Calculated properties

Calculations on tetragonal Ir4 Rb1 Si3 (space group P4/mmm) with r2SCAN yield a volume per atom of 19.4 Å³ per atom.
With r2SCAN, we obtain for hexagonal Na3 Nb1 O4 (space group P63mc) a volume per atom of 15.7 Å³ per atom. In the lab, Na3 Nb1 O4 (C2/m) shows a volume of 12.16 Å³/atom (20 K, diffraction).